Computed values

formula; space group; method; result; measured
monoclinic F16 Ge3 Mo1 O2 Te3; C2; HSE06; computed smallest direct gap 2.74 eV; -
tetragonal Al1 Ge1 Li1 Se4; I4̄; HSE06; "computed smallest direct gap 3.15 eV; computed Eg^SOC 2.67 eV"; -
rhombohedral Ga1 O12 P3 Ti2; R3̄c; HSE06; "computed smallest direct gap 3.67 eV; crystal density 3.18 g/cm^3"; -
triclinic In1 Li1 S5 Zn3; P1; HSE06; "computed smallest direct gap 3.20 eV; computed Eg^SOC 3.18 eV"; -
Rb2PtI6; Fm-3m; HSE06; "computed smallest direct gap 1.01 eV; computed Eg^SOC 0.88 eV"; optical gap 1.33 eV (powder)
monoclinic As1 B7 P6; C2; HSE06; "computed smallest direct gap 2.42 eV; computed Eg^SOC 1.92 eV"; -
orthorhombic Hf1 Li2 Rb2 Te4; C222; HSE06; computed smallest direct gap 2.52 eV; -
tetragonal AlSbO₄ (aluminum antimonate); P4̄2₁m; HSE06; "computed smallest direct gap 3.72 eV; computed Eg^SOC 3.73 eV"; -
orthorhombic Mg7 O10 Zn3; Pmmn; HSE06; "computed smallest direct gap 4.62 eV; crystal density 4.64 g/cm^3; decomposition energy (negative if stable) 39 meV/atom"; -
trigonal Ni1 Pt2 S6; P3̄1m; HSE06; computed smallest direct gap 0.55 eV; -
trigonal Cu2 Sc1 Se2 Te2 Y1; P3m1; HSE06; "computed smallest direct gap 1.82 eV; crystal density 5.52 g/cm^3"; -
orthorhombic ZnSeO₃ (zinc selenite); Pnma; HSE06; "computed smallest direct gap 5.40 eV; computed Eg^SOC 5.19 eV"; -
double perovskite Sr₂MgTeO₆; I4/m; HSE06; computed smallest direct gap 4.58 eV; -
Ca5Sc2O8; C2/m; PBE0; "computed smallest direct gap 6.32 eV; crystal density 3.38 g/cm^3; decomposition energy (negative if stable) 33 meV/atom"; -
Ca2MnTiO6; P21/c; HSE06; computed smallest direct gap 3.20 eV; -
hexagonal Ga1 In3 N4; P6₃mc; HSE06+D3; "computed smallest direct gap 1.25 eV; computed Eg^SOC 1.25 eV; crystal density 6.98 g/cm^3; decomposition energy (negative if stable) 28 meV/atom"; -